Simulation summary

- Ba2TiSnO6 (space group P4/mmm), +3.6% shear strain between [001] and [110]: HSE06 calculated minimum direct band gap 4.474 eV, elastic strain energy 6.355 meV atom⁻¹, τ$_{shear}$ 4.251 GPa
- BaAg$_2$AlTe$_4$ (space group I$\bar{4}$2m): HISS mean atomic volume 31.9 Å^3/atom
- Mo$_6$MnFeAl$_4$C$_4$ (space group Cm), +2.4% uniaxial strain parallel to [010]: HSE06 magnetization M 0.20 μB/atom
- Sc$_6$O (space group P$\bar{3}$1m): MS2 calculated bandgap 0.00 eV
- Fe$_5$Pb (space group P4/mmm), spin-unpolarized: PBEsol (remark: doubtful) E − E$_{FM}$ (reference started ferromagnetic) 330.1 meV per Fe atom
- B$_2$O$_3$-I, +3% uniaxial strain parallel to [0001]: r2SCAN (remark: doubtful) directionally averaged hole effective mass (harmonic mean) 3.626 m₀
- HfWO$_4$ (space group P4/nmm), biaxially strained by +2% in the (001) plane: r2SCAN unit cell dimension a 3.619 Å, lattice constant c 9.706 Å, density ρ 11.14 g/cm^3, average nearest-neighbour interatomic distance 2.171 Å, shortest center-to-vertex distance in the O coordination polyhedron 2.157 Å, d$_{max}$ from O to its first coordination shell 2.559 Å
- Fe8Ag (space group I4/mmm): MACE-MPA-0 (machine-learned potential) C$_{44}$ 103.8 GPa, Poisson's ratio (Hill) 0.315, longitudinal wave velocity of the polycrystalline aggregate 5.606 km s⁻¹, shear sound speed (polycrystalline) 2.916 km s⁻¹, elastic-constant Debye temperature T$_D$ 418.0 K
- Rb$_4$OsO$_4$ (space group C2/m): PBEsol+SOC magnetization M 0.21 μB/atom
- RuBi$_4$Br$_2$ (space group I4/m), +3% biaxial strain parallel to (110), zero out-of-plane strain: r2SCAN+D3(BJ) average nearest-neighbour interatomic distance 2.879 Å, shortest center-to-vertex distance in the Ru coordination polyhedron 2.769 Å, d$_{max}$ from Ru to its first coordination shell 2.941 Å
- zinc-blende CdSe (space group F$\bar{4}$3m), +2.4% biaxial strain parallel to (110), zero out-of-plane strain: evGW0@r2SCAN calculated bandgap 1.44 eV [measured: unstrained CdSe (sphalerite, F-43m): band gap 1.7 eV (300 K, direct)]
- C14H4Se12 (space group P-1): HSE06+D3(BJ) calculated bandgap 1.69 eV
- chalcopyrite CdSnAs$_2$: optPBE-vdW mean atomic volume 29.9 Å^3/atom
- Rb$_2$GeBr$_2$I$_2$ (space group I4/mmm), +2% biaxial strain parallel to (001), zero out-of-plane strain: HSE06 calculated bandgap 1.91 eV
- TiSe$_2$ (space group R$\bar{3}$m), P = 4 GPa: r2SCAN+D3(BJ) volumetric change -9.086 %
- CoCu$_6$Al (space group P4/mmm): EAM (force field) Hill-averaged shear modulus G$_H$ 28.00 GPa, Young's modulus (Voigt–Reuss–Hill average) 76.44 GPa, Poisson's ratio (Hill) 0.365, longitudinal wave velocity of the polycrystalline aggregate 4.099 km s⁻¹, shear sound speed (polycrystalline) 1.891 km s⁻¹, elastic-constant Debye temperature T$_D$ 274.1 K
- ScGaInYN4 (space group Pm): HSE06 calculated bandgap 2.67 eV
- Hf$_2$SnV$_2$S$_{10}$ (space group P$\bar{3}$m1): HSEsol maximum local spin moment 1.272 Bohr magnetons
- SnSeTe, 2D sheet, biaxially strained in plane by +2%: r2SCAN+rVV10 average nearest-neighbour interatomic distance 2.830 Å, geometric thickness (center to center of the outermost atoms) 9.846 Å, shortest center-to-vertex distance in the Se coordination polyhedron 2.785 Å, d$_{max}$ from Se to its first coordination shell 2.785 Å
- CsCuF$_6$ (space group R$\bar{3}$): HSE06 E$_f$ -1.36 eV per atom
- HfNi$_2$Al$_5$ (space group I4/mmm), -4.5% biaxial strain parallel to (001), zero out-of-plane strain: HSE12s calculated bandgap 0.00 eV
- Fe$_3$Sn (space group P6$_3$/mmc), biaxially strained by +1% in the (10$\bar{1}$0) plane: PET-OMat-S (machine-learned potential) mean atomic volume 14.1 Å^3/atom [measured: unstrained Fe3Sn (P63/mmc): volume 13.98 Å³/atom (diffraction)]
- La$_3$FeIn (space group Pm$\bar{3}$m): PET-OMat-S (machine-learned potential) mean atomic volume 29.8 Å^3/atom
- InF$_3$ (space group R$\bar{3}$c), biaxially strained by +0.75% in the (0001) plane: PBE0@PBE calculated bandgap 7.09 eV [measured: unstrained InF3 (R-3c): band gap 8.2 eV]